Simulation summary

At the DFT-r2SCAN level, Li4YNp3Se8 in R-3m, no. 166 shows a sizes of spin moments (with spin-orbit coupling, Np) of 3.59 μB and a net spin moment (with spin-orbit coupling) of 11.64 μB per formula unit. According to r2SCAN+rVV10, Ba8BiP4 in C2/m, no. 12 has a net spin moment (with spin-orbit coupling) of 0.95 μB per formula unit. According to r2SCAN+U+rVV10, Cu5RhBr12 in C2/m, no. 12 has a field gradient Vzz (Rh) of 3.67 ×10²¹ V/m² and a field gradient's asymmetry (Rh) of 0.36. According to r2SCAN+rVV10 shifted to the HSE06 gap, NaCuIn2Se4 in I-4, no. 82 has a refractive index at 589 nm (across c) of 2.91 and a refractive index at 589 nm (along c) of 2.75. At the DFT-r2SCAN level, pyrochlore Y2Ti2O7 shows an electrons per atom (filled shells, Y 4d) of 1.1, a band centre from the valence band top (filled shells, Y 4d) of -2.95 eV, an electrons per atom (filled shells, Ti 3d) of 1.9, a band centre from the valence band top (filled shells, Ti 3d) of -3.18 eV, an electrons per atom (filled shells, O 2p) of 4.9 and a band centre from the valence band top (filled shells, O 2p) of -2.24 eV. At the DFT-r2SCAN level, Mg2Al3CrS8 in R-3m, no. 166 shows a bulk over shear modulus of 2.22, a longitudinal sound speed of 7.12 km/s, a transverse sound speed of 3.78 km/s, a mean sound speed of 4.22 km/s, a Debye temperature of 472 K and a minimum lattice thermal conductivity of 1.2 W/(m K). According to r2SCAN+rVV10, nitromagnesite (Mg(NO3)2·6H2O) has a nearest neighbours (H–O) of 0.97 Å, a nearest neighbours (N–O) of 1.25 Å and a nearest neighbours (Mg–O) of 2.05 Å. At the DFT-r2SCAN level, the 121Sb Mössbauer spectrum of K3Sb2(NO3)2F7 in C2/m shows an isomer shift against InSb (Sb) of -5.93 mm/s, a quadrupole coupling (Sb) of 15.86 mm/s, a field gradient Vzz (Sb) of -36.2 ×10²¹ V/m² and a field gradient's asymmetry (Sb) of 0.12. At the DFT-r2SCAN level, La2Pd4GeP3 in P-4m2, no. 115 shows a nearest neighbours (Pd–P) of 2.40 Å, a nearest neighbours (Pd–Ge) of 2.49 Å and a nearest neighbours (La–P) of 3.24 Å. According to r2SCAN+rVV10, C4H16CaCl2N8O4 in P21/c has a field gradient Vzz (Ca) of 2.96 ×10²¹ V/m², a field gradient's asymmetry (Ca) of 0.55, a quadrupole coupling size (Ca) of 2.92 MHz, a highest NQR line (Ca) of 0.606 MHz, a field gradient Vzz (Cl) of 1.97 ×10²¹ V/m² and a field gradient's asymmetry (Cl) of 0.85. At the r2SCAN+rVV10 shifted to the HSE06 gap level, Ba3SiSe5 in Pnma shows a refractive index at 589 nm (along a) of 2.50, a refractive index at 589 nm (along b) of 2.48 and a refractive index at 589 nm (along c) of 2.45. According to DFT-r2SCAN, YbPd2Si2 in I4/mmm, no. 139 has a permittivity at 633 nm (ε1) of -9.4 and a permittivity at 633 nm (ε2) of 13. At the r2SCAN+rVV10 level, Pr2(C2O4)3·6H2O in P21/c, no. 14 shows an electron mass (along b) of 2.4 m_e and an electron mass (at 4° from c) of 49 m_e. According to DFT-r2SCAN, Ti6GeC3 in P21/m, no. 11 has an absorption of a small sphere in water (400 to 700 nm) of 14 μm²/μm³ and an absorption of a small sphere in water (700 to 1350 nm) of 5.6 μm²/μm³. At the DFT-r2SCAN level, SrPdGa in P21/c, no. 14 shows an absorption of a small sphere in water (400 to 700 nm) of 26 μm²/μm³ and an absorption of a small sphere in water (700 to 1350 nm) of 5.9 μm²/μm³. At the DFT-r2SCAN level, La2Pd9Al16 in Immm, no. 71 shows a formation energy of -0.8 eV per atom. According to DFT-r2SCAN, ZrPd in Pmma has a field gradient Vzz (Zr) of 3.28 ×10²¹ V/m², a field gradient's asymmetry (Zr) of 0.35, a quadrupole coupling size (Zr) of 13.9 MHz, a highest NQR line (Zr) of 4.09 MHz, a field gradient Vzz (Pd) of 3.01 ×10²¹ V/m² and a field gradient's asymmetry (Pd) of 0.70. According to DFT-r2SCAN, TiTaAlC in P-6m2, no. 187 has a volume of 14 Å³ per atom. According to DFT-r2SCAN, Ti5Co4Au in P4/mmm, no. 123 has a unscreened plasma energy of free electrons of 3.67 eV, a least unscreened plasma energy over polarisations of 2.81 eV, a lowest plasmon of 14.88 eV, a sunlight absorbed by an opaque piece of 46 %, a daylight through a 10 nm film of 25 % and a width of hyperbolic range of 0.00 eV. According to DFT-r2SCAN, Ba2Ga3Sn in Fmmm, no. 69 (remark: metallic, and in good metals electrons carry most of the heat) has a bulk over shear modulus of 1.24, a longitudinal sound speed of 3.98 km/s, a transverse sound speed of 2.49 km/s, a mean sound speed of 2.74 km/s, a Debye temperature of 261 K and a minimum lattice thermal conductivity of 0.51 W/(m K). At the r2SCAN+U level, Na3Sr2UO6 in C2/m shows a formation energy of -2.8 eV per atom. At the r2SCAN+rVV10 level, ThTe2Cl2 in C2/m, no. 12 shows a mean Bader charge (Th) of 2.30 e, a mean Bader charge (Te) of -0.45 e and a mean Bader charge (Cl) of -0.70 e. At the DFT-r2SCAN level, PtAu2Zn4 in Cmmm shows a reflectance (450 nm) of 53 %, a reflectance (550 nm) of 74 %, a reflectance (633 nm) of 75 % and a reflectance (650 nm) of 75 %. According to DFT-r2SCAN, LaPt2ZnGa in I-4m2, no. 119 has a permittivity at 633 nm (ε1) of -8.1 and a permittivity at 633 nm (ε2) of 9.2. At the DFT-r2SCAN level, Cu2TiSn in Pmmn shows a field gradient Vzz (Cu) of -0.87 ×10²¹ V/m², a field gradient's asymmetry (Cu) of 0.68, a quadrupole coupling size (Cu) of 4.63 MHz, a highest NQR line (Cu) of 2.49 MHz, a field gradient Vzz (Ti) of 1.10 ×10²¹ V/m² and a field gradient's asymmetry (Ti) of 0.06. According to DFT-r2SCAN, Tl2CdCl2F2 in I4/mmm, no. 139 has a calculated least direct gap with spin-orbit coupling of 3.69 eV. At the DFT-HSE06 level, MnIn2F5 in Pbcn, no. 60 shows a calculated band gap of 0.4 eV. At the r2SCAN+rVV10 level, RbSb3Se5 in P21/c, no. 14 shows a volume of 30 Å³ per atom. Experiment gives RbSb3Se5 (P21/c) a volume of 29.61 Å³/atom (diffraction). At the DFT-r2SCAN level, Cd4ZnO5 in R3m shows a mean Bader basin volume (Cd) of 17.2 Å³, a mean Bader basin volume (Zn) of 11.9 Å³ and a mean Bader basin volume (O) of 14.5 Å³. According to r2SCAN+U, Er2CuGe4O12 in P-1, no. 2 has a net moment without 4f moments of 1 μB per formula unit and a magnetisation without 4f moments of 0.047 T. At the DFT-r2SCAN level, TbAsSe in Pnma, no. 62 shows a shear modulus of 53.4 GPa, a Young's modulus of 131 GPa, a Poisson ratio of 0.23, a density of 7.69 g/cm³, a hydrostatic bulk modulus of 80.3 GPa and a universal anisotropy index of 0.37. According to DFT-r2SCAN, Ba2Pt6GaAl in R-3m has a states at the Fermi level of 0.18 per eV per atom.